Simulation summary

ZrAl3-type Pd3In (I4/mmm), -1% uniaxial strain along [001]; hybrid DFT (HSE06); density of states within about 0.2 eV of the Fermi level 0.127 states/eV per atom; energy relative to the unstrained cell 0.371 meV/atom; uniaxial stress, positive in tension -0.738 GPa
rhombohedral KNbO3; HSE12; volume 12.9 Å³ per atom [measured: KNbO3 (P4mm): volume 12.98 Å³/atom (diffraction)]
TaZr3CN3 (P4mm, No. 99); PET-OMat-S (machine-learned potential); lowest optical phonon at the zone centre (negative if imaginary) 109.9 cm⁻¹
ruthenium nickel rhodium phosphide (Ru4NiRh3P4) (P-43m, No. 215); HSEsol; longitudinal speed of sound in a polycrystal 6.290 km/s; transverse speed of sound in a polycrystal 2.695 km/s; elastic Debye temperature 383.8 K
Rb4SeTe (R-3m, No. 166); DFT (r2SCAN); mean electron effective mass 0.32 electron masses
mercury cadmium sulfide (Hg4CdS5) (R3m, No. 160); DFT (r2SCAN); density 6.890 g/cm³; mean distance to the nearest neighbour 2.560 Å; lattice constant a 4.187 Å; lattice constant c 51.20 Å; mean distance from the Cd site to its 4 nearest neighbours 2.549 Å
Ca4BiTe2Br (I4/mmm); r²SCAN+D4; lowest optical phonon at the zone centre (negative if imaginary) 53.20 cm⁻¹; mean electronic relative permittivity 6.422; long-wavelength refractive index (mean over directions) 2.534
B4P3Sb (P3m1, No. 156), +0.5% uniaxial strain parallel to [1-100]; GFN1-xTB (tight binding) (remark: without LO-TO splitting); highest zone-center phonon frequency 780 cm⁻¹
strontium calcium indium nitride (Sr2CaInN3) (P4/mmm, No. 123); SevenNet-l3i5 (machine-learned potential); shear modulus (Hill average) 25.22 GPa; Young's modulus (Hill average) 65.77 GPa; elastic constant C11 98.70 GPa; elastic constant C12 28.32 GPa; elastic constant C13 48.00 GPa; elastic constant C33 61.95 GPa
GeHfO3 (R3m, No. 160); DFT (r2SCAN); density 7.061 g/cm³; mean distance to the nearest neighbour 1.977 Å; lattice constant a 5.780 Å; lattice constant c 7.294 Å; mean distance from the Ge site to its 3 nearest neighbours 1.969 Å
Y4AsP2Te (Cmmm, No. 65); DFT (r2SCAN); formation energy -1.81 eV per atom
Fe-Co compound FeCo (Amm2, No. 38); DFT (PBEsol) (remark: doubtful); density of states within about 0.4 eV of the Fermi level 1.588 states/eV per atom; spin polarisation near the Fermi level 3.57 %; largest spin moment on one atom 1.503 μB; energy of mixing from Co and Fe in the P63/mmc structure 68.75 meV/atom [measured: Fe0.5Co0.5 (alloy): ordered moment 2.9 μB (for Fe, neutron diffraction)]
lithium copper scandium sulfide (LiCuSc2S4) (I-42m, No. 121), lattice parameters set to LiCuSc2Se4 values; DFT (PBEsol); computed band gap 1.59 eV
lanthanum gallium selenide (LaGaSe2) (Pmn2_1, No. 31); hybrid DFT (HSE06); lowest optical phonon at the zone centre (negative if imaginary) 50.62 cm⁻¹
Ta4CP (C2/m, No. 12); GAM; density of states within about 0.2 eV of the Fermi level 0.406 states/eV per atom
rubidium rhenium chloride (RbReCl6) (R-3, No. 148), +1% equibiaxial strain in (10-10), other strain components zero; DFT (PBEsol); net magnetic moment 0.25 μB per atom
hafnium niobium vanadium sulfide (Hf2Nb5VS12) (P1, No. 1); r²SCAN-L; mean electron effective mass 0.75 electron masses
Au-Cu-Zn-Al compound AuCuZnAl (P4mm, No. 99); DFT (r2SCAN); density 10.26 g/cm³; mean distance to the nearest neighbour 2.614 Å; lattice constant a 3.162 Å; lattice constant c 5.712 Å; mean distance from the Au site to its 14 nearest neighbours 2.860 Å
half-Heusler ZrRuTe; N12 (remark: doubtful); mean electron effective mass 0.57 electron masses
barium gallium aluminum selenide (BaGaAlSe4) (P4/nbm, No. 125), +0.75% equibiaxial strain in (001); hybrid DFT (HSE06) (remark: without LO-TO splitting); highest zone-center phonon frequency 402 cm⁻¹
barium cobalt gold nitride (Ba2CoAuN) (P4/mmm, No. 123); DFT (r2SCAN); lowest optical phonon at the zone centre (negative if imaginary) 40.85 cm⁻¹
Cd-Co-Ni-Pb compound CdCoNiPb (F-43m, No. 216); DFT (LDA) (remark: doubtful); formation energy 0.25 eV per atom
1T-VTe2 (P-3m1, No. 164), -4.5% equibiaxial strain in (0001); HSE12s; computed band gap 0.00 eV
Ca-Li-Lu-In compound CaLiLuIn (F-43m, No. 216); BEEF-vdW; formation energy -0.21 eV per atom